Co4NiPt4Cu [Cm], at 6 GPa by MVS -> theoretical E_g 0.0 eV
barium nickel oxide BaNi4O7 [P6_3/m, No. 176], lattice parameters set to BaFe4O7 values by r2SCAN (remark: doubtful) -> magnetization M 0.3 μB/atom
CoP2O6 [P-31m, No. 162] by r2SCAN (remark: not the ground state) -> bulk modulus 207 GPa
ZnAg7 [Fm-3m] by GFN1-xTB (tight binding) -> polycrystalline longitudinal sound velocity 3.487 km/s, shear sound speed (polycrystalline) 1.224 km/s, θ_D^el 155.8 K
ScAl3N4 [R3m] by r2SCAN (remark: doubtful) -> hole effective mass m_h* harmonically averaged over directions 1.032 m0
Ti4MnSe8 [R-3m] by PET-OMat-S (machine-learned potential) -> ΔE_f -1.0 eV/atom
YScFe2CGe2 [Cm, No. 8] by mBEEF -> theoretical E_g 0.0 eV
barium platinum boride BaPt2B2 [I4/mmm, No. 139] by PET-OMat-S (machine-learned potential) -> lowest q = 0 optical phonon frequency ν_opt (minus sign if imaginary) 63.53 cm-1
C10HgMn2O10 [P-1], at 4.5 GPa by rVV10 -> volume 13 A^3/atom [experiment: C10HgMn2O10 (P-1) at ambient pressure: volume = 16.19 Å³/atom (diffraction)]
intermetallic Mn2Zn3Al3 [Pmmm, No. 47] by PBEsol -> density of states within about 0.2 eV of the Fermi energy 0.339 states/eV per atom, DOS spin polarization near E_F -14.63 %, largest on-site spin moment 2.439 μB
C14H10 [P21], at 1 GPa by SOGGA (remark: doubtful) -> conduction-band effective mass 2.68 m0
Ta3Fe [Pm-3n] by PBEsol -> bulk modulus 233 GPa
lithium niobate-type ZnGeO3, -1.6% (11-20) biaxial strain by LDA -> volume 9 A^3/atom
Sc4P2SbAsO16 [Immm, No. 71], +2.4% uniaxial deformation along [010] by CAM-B3LYP -> theoretical minimum direct energy gap 6.030 eV, median photon energy of the optical transitions 14.33 eV
intermetallic Fe3CoMnNi [P4mm, No. 99], lattice parameters set to Fe3CoPdNi values by PBEsol -> mean nearest-neighbour distance 2.477 Å, Mn-site bond length averaged over the 14 nearest neighbours 2.648 Å
intermetallic Ca2Ir2In [Immm, No. 71] by RPA@r²SCAN -> ΔE_f -0.4 eV/atom
RbMg4Sb3 [P4/mmm] by AM05 -> theoretical E_g 0.8 eV
InBi [P-6m2], -2% uniaxial strain along [0001] by r2SCAN (remark: doubtful: the k-mesh, or the interpolation on it, may be too coarse) -> density of states within about 0.2 eV of the Fermi energy 0.524 states/eV per atom, strain energy E_s 1.882 meV atom⁻¹, uniaxial stress (tension positive) -0.675 GPa
MgCd2SSe2 [Cm, No. 8] by SCAN -> hole effective mass m_h* harmonically averaged over directions 0.403 m0
mercury gallium selenide HgGaSe2 [I4/mcm, No. 140], under an applied pressure of 8 GPa by r2SCAN -> dilatation ΔV/V -15.35 %
ZrV2Se6 [P-31m] by r²SCAN+D3(BJ) -> magnetization M 0.3 μB/atom
intermetallic Rh4CuZnGa2 [P4/mmm, No. 123] by r2SCAN -> volume 13 A^3/atom
aluminum selenide AlSe [P6_3mc, No. 186] by PET-OMat-S+D3(BJ) (machine-learned potential) -> G_H 17.98 GPa, Young's modulus E in the Hill approximation 44.56 GPa, elastic constant C11 89.03 GPa, elastic constant C12 25.55 GPa, elastic constant C13 8.60 GPa, elastic constant C33 31.60 GPa
MgCd3Te4 [I-42m], -1.5% biaxial strain in the (110) plane by HSE06 -> conduction-band effective mass 0.13 m0
Ba3Ag3Cd2InGe6 [F222, No. 22], shear strain of +3.38% between the [010] and [100] directions by TASK -> density of states within about 0.4 eV of the Fermi energy 0.221 states/eV per atom
Ca3PBrCl2 [P4/mmm, No. 123] by r2SCAN -> elastic constant C33 104.8 GPa, elastic constant C44 22.23 GPa, Poisson's ratio (Voigt–Reuss–Hill average) 0.224, polycrystalline longitudinal sound velocity 5.540 km/s, shear sound speed (polycrystalline) 3.305 km/s, θ_D^el 362.2 K
intermetallic TiFeNiZn [F-43m, No. 216], lattice parameters set to TiFeNiAl values by PBEsol -> elastic constant C44 104.8 GPa, largest on-site spin moment 0.000 μB, Poisson's ratio (Voigt–Reuss–Hill average) 0.303, polycrystalline longitudinal sound velocity 6.072 km/s, shear sound speed (polycrystalline) 3.226 km/s, θ_D^el 467.7 K
Hg2MgSeTe2 [P3m1, No. 156], lattice parameters set to Hg2CdSeTe2 values by TASK -> theoretical E_g 0.7 eV
intermetallic U2Rh2In [P4/mbm, No. 127] by PBEsol -> ΔE_f -0.3 eV/atom
intermetallic Pd3Au2Ga2 [C2/m, No. 12] by PBEsol -> bulk modulus 142 GPa
intermetallic TaZnGa2 [P4/mmm, No. 123], lattice parameters set to TaZnAl2 values by BEEF-vdW -> density of states within about 0.2 eV of the Fermi energy 0.514 states/eV per atom
CaMnAsH [P4/nmm, No. 129], under an applied pressure of 5 GPa by LDA -> density of states within about 0.2 eV of the Fermi energy 0.363 states/eV per atom, DOS spin polarization near E_F -24.15 %, largest on-site spin moment 1.573 μB, E_MAE (easy axis > 0) 0.070 meV atom⁻¹, MAE density (easy axis if positive) 0.815 MJ/m³, M_orb for the most magnetic atomic species 0.042 μB